Calculated properties

Task: estimate the optB86b-vdW result for a sheet of ordered In₀.₅Ga₀.₅S (-0.5% biaxial strain in its plane) (remark: doubtful).
Answer: conduction band minimum below the vacuum level 4.69 eV

Q: What does PBEsol give for wurtzite zinc(II) selenide (No. 186) (+3% biaxial strain in the (0001) plane, other dimensions held)?
A: The lowest Γ-point phonon frequency excluding acoustic modes (imaginary reported as negative) is 49.54 cm-1.

Task: estimate the TPSS result for Sr₂GaVO₆ (No. 225).
Answer: effective mass of electrons 1.59 m_0

Task: estimate the PBEsol result for TiGeO₄ (No. 65) (remark: doubtful).
Answer: mean clamped-ion dielectric constant 5.978 and long-wavelength refractive index n_∞ averaged over polarisation directions 2.445

Q: What does PBEsol give for CoAg (No. 156) (spins alternating (11-20) planes)?
A: The DOS within ~0.2 eV of E_F is 1.371 states/eV per atom, the maximum site-projected spin moment is 1.381 μ_B and the total energy with respect to the ferromagnetically initialised solution is 236.7 meV per Co atom.

Q: What does PBEsol give for FeIr₃ (No. 221)?
A: The second-order elastic constant C44 is 285.4 GPa, the Poisson's ratio (Hill) is 0.227, the v_L (polycrystal) is 5.856 km/s, the polycrystalline transverse sound velocity is 3.480 km/s and the Debye temperature (elastic) is 486.1 K.

Q: What does RPBE give for zinc blende Sn₀.₅Ge₀.₅ (+1.5% biaxial strain in the (001) plane)?
A: The DOS within ~0.2 eV of E_F is 0.073 states/eV per atom, the energy relative to the unstrained structure is 2.979 meV per atom and the mean in-plane stress (negative in compression) is 1.004 GPa.

Task: estimate the PBE result for Ti₄VCN₄ (No. 71) (-0.8% biaxial strain in the (001) plane).
Answer: calculated energy band gap 0.00 eV

Q: What does PBEsol give for Al4P3As (Pm)?
A: The lattice constant a is 9.562 Å, the length of lattice vector b is 3.906 Å, the lattice parameter c is 9.564 Å, the calculated density is 2.720 g/cm³, the average nearest-neighbor distance is 2.378 Å and the conventional-cell β is 109.5 °.

Task: estimate the LDA result for KScTi2O6 (P4/mmm).
Answer: heat of formation -3.17 eV atom⁻¹

Task: estimate the HSE06@PBE result for silicon dioxide (No. 70) (+0.5% biaxial strain in the (001) plane).
Answer: calculated E_g (direct) 7.513 eV
Experimentally, unstrained SiO2 (P42/mnm) has an optical gap of 8.75 eV (single crystal, 290 K, optical absorption threshold).

Task: estimate the rigid-ion Morse (force field) result for titanium orthosilicate (No. 65).
Answer: Hill-averaged shear modulus G_H 128.7 GPa and VRH Young's modulus 332.7 GPa

Task: estimate the PBEsol result for Li2TaNbO6 (C2).
Answer: calculated E_g (direct) 3.903 eV

Q: What does LAK give for MoTiCN (No. 6) (remark: doubtful: it includes the strain energy of another functional's geometry)?
A: The heat of formation is -0.79 eV atom⁻¹.

Q: What does PBEsol give for CsFe₂SiAs (No. 107) (+1.5% biaxial strain in the (001) plane)?
A: The magnetic moment is 0.47 μB/atom.

Q: What does r2SCAN give for ScTaO4 (Cmmm)?
A: The calculated E_g (direct) is 3.109 eV.

Q: What does rVV10 give for VSnTe₄ (No. 10) (remark: not the ground state)?
A: The calculated density is 6.239 g/cm³, the average nearest-neighbor distance is 2.786 Å, the lattice constant a is 6.235 Å, the length of lattice vector b is 3.870 Å, the lattice parameter c is 7.529 Å and the conventional-cell β is 94.95 °.

Q: What does PET-OMat-S (machine-learned potential) give for Cs₂MnFeS₄ (No. 44) (-1% biaxial strain in the (001) plane) (remark: not the ground state)?
A: The mean atomic volume is 29.1 A^3/atom.

Q: What does PET-OMAD-S+D3(BJ) (machine-learned potential) give for WMoS₂Te₂ (No. 187)?
A: The mean atomic volume is 19.3 A^3/atom.

Task: estimate the SevenNet-l3i5 (machine-learned potential) result for SrAl₂TiO₆ (No. 123) (remark: without LO-TO splitting).
Answer: ω_max(Γ) 983 cm-1

Q: What does PBEsol give for ordered Hf₀.₅Zr₀.₅N (No. 59)?
A: The calculated density is 10.66 g/cm³ and the average nearest-neighbor distance is 2.255 Å.

Task: estimate the PBEsol result for Nb2TiVO8 (Cm) (-0.8% biaxial strain in the (001) plane).
Answer: DOS within ~0.4 eV of E_F 0.389 states/eV per atom, spin polarization near the Fermi level 63.23 %, maximum site-projected spin moment 1.231 μ_B, energy relative to the unstrained structure 1.583 meV per atom and mean in-plane stress (negative in compression) -2.696 GPa

Task: estimate the PBEsol result for ordered Cd₀.₈₇₅Zn₀.₁₂₅S (No. 156) (-0.8% biaxial strain in the (11-20) plane).
Answer: lattice constant a 4.056 Å, lattice parameter c 26.47 Å, calculated density 4.842 g/cm³, average nearest-neighbor distance 2.473 Å, d_min(S–first shell) 2.319 Å and longest S bond length in the first coordination shell 2.517 Å

Task: estimate the PBEsol result for Co₂NiCu₂ (No. 44) (+1% biaxial strain in the (010) plane, other dimensions held) (remark: doubtful).
Answer: energy relative to the unstrained structure 2.803 meV per atom

Task: estimate the PBE result for Cr2WMoN4 (Cm).
Answer: mean atomic volume 9.2 A^3/atom

Q: What does PBE+D3(BJ) give for W4S5Se3 (Cm) (Cm order with 45% unlike pairs)?
A: The total energy with respect to the Cm configuration with 35% unlike-atom pairs is -4.512 meV per atom.

Task: estimate the optB88-vdW result for LiLaZn₄Ge₄ (No. 99).
Answer: DOS within ~0.2 eV of E_F 0.196 states/eV per atom

Q: What does PW91 give for Co₃Au₃Sb₂ (No. 99) (remark: doubtful: it includes the strain energy of another functional's geometry)?
A: The heat of formation is 0.19 eV atom⁻¹.

Q: What does PBEsol give for ordered Ga₀.₅Al₀.₅Sb (No. 156) (+0.75% uniaxial strain along [11-20]) (remark: doubtful: the gap is so narrow that the bands may be inverted)?
A: The directionally averaged hole effective mass (harmonic mean) is 0.075 m_0.

Q: What does PBE give for NaLiNb₂O₄ (No. 164)?
A: The B_0 is 152 GPa.

Task: estimate the r2SCAN result for ordered CsCl₀.₅Br₀.₅ (No. 123) (-1.5% biaxial strain in the (001) plane).
Answer: mean atomic volume 37.2 A^3/atom

Q: What does CHGNet 0.3.0 (machine-learned potential) give for ordered MgS₀.₅Se₀.₅ (No. 115) (+0.5% uniaxial strain along [110])?
A: The mean atomic volume is 25.1 A^3/atom.